Computed values

* Mg$_2$ZrGeO$_6$ in R3, rhombohedral: PBE enthalpy of formation -2.66 eV/atom
* WC-type molybdenum mononitride, (0001) plane strained biaxially by +1.5%: PBE softest optical mode frequency at q = 0 (negative if unstable) 451.4 cm⁻¹
* BaAl2ZrO6 in P21/m, at 1.5 GPa: GLLB-SC calculated energy gap 5.08 eV
* InGaZnO4 in R3m: LDA softest optical mode frequency at q = 0 (negative if unstable) 88.41 cm⁻¹
* LaPd$_5$ in P6/mmm, hexagonal: LDA atomic volume 17.5 Å3/atom [measured: volume 17.97 Å³/atom (diffraction)]
* MgZn$_3$O$_4$ in I-42m, tetragonal, (100) plane strained biaxially by +1.5%: LDA calculated energy gap 1.14 eV [measured: Mg0.25Zn0.75O (alloy, wurtzite, P63mc): band gap 3.8 eV (film, 300 K, optical absorption)]
* YCI, ultrathin sheet: r2SCAN vacuum work function 4.42 eV
* MnCoAl$_2$ in P4/mmm, tetragonal, (110) plane strained biaxially by +2.4%: PBEsol out-of-plane strain ε$_⊥$ for the (110) orientation -2.240 %